crystal & space group & case & theory & remark & atomic volume [Å³ per atom] & expt. \\
\hline
Bi-II & - & - & PBE & - & 34.0 & Bi (R-3m): volume 35.39 Å³/atom (diffraction) \\
gamma-InSe & R3m & - & PBE+D3(BJ) & - & 29.3 & - \\
ScInYGaN4 & P2/m & - & WC & - & 12.2 & - \\
HfNbC2 & P4/mmm & - & PBE & - & 11.9 & - \\
CdSnS2 & R3m & -1.5% uniaxial strain along [1-100] & PBE+D3(BJ) & - & 26.8 & - \\
LaY & P-6m2 & at a pressure of 8 GPa & PET-MAD-S 1.6 (machine-learned potential) & - & 28.2 & - \\
ordered Ge0.625Si0.375 & Pmm2 & -1.5% axial strain in the [100] direction & r2SCAN & - & 21.4 & - \\
Ta3W5 & Pmmm & - & EAM (force field) & - & 16.5 & - \\
HfO2 & C2/m & - & LDA & - & 13.9 & HfO2 (P21/c): volume 11.53 Å³/atom (diffraction) \\
Nb2AsP & Imm2 & -0.75% biaxial strain in the (001) plane & PBEsol & - & 16.5 & - \\
ScTaP2 & P-3m1 & (0001) in-plane biaxial strain of +1% & PBEsol & - & 17.2 & - \\
CdZn3S2Te2 & P-4m2 & +0.8% biaxial strain in the (001) plane & CHGNet 0.3.0 (machine-learned potential) & doubtful: it relaxed to a cell whose proportions differ from the given one's by over 8% & 26.4 & - \\